Computed values

crystal & space group & case & method & remark & formation energy [eV per atom] & experiment \\
\hline
Br6SnZn & R3, No. 146 & - & PBE+D3 & - & -0.93 & - \\
CoSe & P6_3/mmc, No. 194 & - & SevenNet-0 (machine-learned potential) & - & -0.16 & formation enthalpy -14.6 kcal/mol (298 K) \\
Ge8Pb3Si3 & Cm, No. 8 & - & PET-OMat-S (machine-learned potential) & - & 0.18 & - \\
Br3CsSr & Pnma, No. 62 & - & DFT (LDA) & doubtful: it includes the strain energy of another functional's geometry & -2.30 & - \\
Pb3Se2Te & P2_1/m, No. 11 & - & DFT-PBE & doubtful: it includes the strain energy of another functional's geometry & -0.53 & - \\
La2LuO6Sc & P3m1, No. 156 & - & DFT-r2SCAN & - & -3.64 & - \\
SnPt3S2Se6 & - & sheet & PET-OMat-S (machine-learned potential) & - & -0.38 & - \\
NbO8Sc2Ta & C2, No. 5 & - & SevenNet-0 (machine-learned potential) & - & -3.09 & - \\
4H-GaSe & - & - & PBEsol+D3(BJ) & doubtful: it includes the strain energy of another functional's geometry & -0.51 & GaSe (phase not stated): formation enthalpy -161.2 kJ/mol \\
AgCl2Na & Pmmn, No. 59 & - & DFT-PBEsol & - & -1.13 & - \\
NbSe4Te4W3 & - & 2D slab & SevenNet-l3i5 (machine-learned potential) & - & -0.40 & - \\
GaAlN2 & R3m & - & DFT-PBEsol & - & -1.06 & - \\
AsITi & P3m1, No. 156 & - & rev-vdW-DF2 & - & -0.73 & - \\
AgAs2AuO6 & C2/c, No. 15 & - & r²SCAN+D3(BJ)-ATM & doubtful: it includes the strain energy of another functional's geometry & -0.81 & - \\
Al4P2S3 & P-6m2 & - & PET-MAD-S 1.6 (machine-learned potential) & - & -0.60 & - \\
β-N4Si3 & P6_3/m, No. 176 & - & PET-OMat-S (machine-learned potential) & - & -1.16 & formation enthalpy -828 kJ/mol, or -1.226 eV/atom (powder, 298.15 K, fluorine combustion calorimetry) \\
As5In6P & Cm, No. 8 & - & PET-OMat-S (machine-learned potential) & - & -0.23 & - \\
anatase-type O2Sn & I4_1/amd, No. 141 & - & SevenNet-0+D3(BJ) (machine-learned potential) & - & -1.71 & O2Sn (rutile, P42/mnm): formation enthalpy -2.006 eV/atom \\
AsLi3 & P6/mmm, No. 191 & - & PBE+D3(BJ) & - & -0.56 & AsLi3 (P63/mmc): formation enthalpy -340 kJ/mol \\
Ge3IrLa & I4mm, No. 107 & - & DFT-PBEsol & doubtful: it includes the strain energy of another functional's geometry & -0.77 & - \\
AsGa3O12P2 & C2, No. 5 & - & DFT-r2SCAN & - & -2.09 & - \\
CoRuSi & P-62m, No. 189 & - & PET-OMat-S (machine-learned potential) & - & -0.28 & - \\
Hg3STe5Zn3 & P3m1, No. 156 & - & DFT-PBEsol & - & -0.23 & - \\
ScCuS2 & P3m1 & - & MACE-MPA-0 (machine-learned potential) & - & -1.29 & - \\
SnPtS4 & - & sheet & DFT (LDA) & doubtful: it includes the strain energy of another functional's geometry & -0.49 & - \\
tetragonal HfO2 & - & - & WC & doubtful: it includes the strain energy of another functional's geometry & -3.53 & HfO2 (phase not stated): formation enthalpy -1113 kJ/mol (298 K) \\
CuO2Sn & P4mm, No. 99 & - & SevenNet-l3i5 (machine-learned potential) & doubtful: it includes the strain energy of another functional's geometry & -0.85 & - \\
ScTaO4 & I41md & - & DFT-PBE & doubtful: it includes the strain energy of another functional's geometry & -3.24 & - \\
rock-salt ILi & - & - & LAK & doubtful: it includes the strain energy of another functional's geometry & -1.45 & formation enthalpy -271 kJ/mol (cubic) \\
MoSeTe & P-3m1, No. 164 & 2D slab, 1 monolayer & PBE+D3(BJ) & - & -0.34 & - \\
PbSSeZn & P3m1, No. 156 & - & DFT (LDA) & doubtful: the cell's symmetry or starting geometry may have kept it from a lower structure & -0.47 & - \\
Hf3O8Zr & P-42m, No. 111 & - & MACE-MPA-0 (machine-learned potential) & - & -3.64 & - \\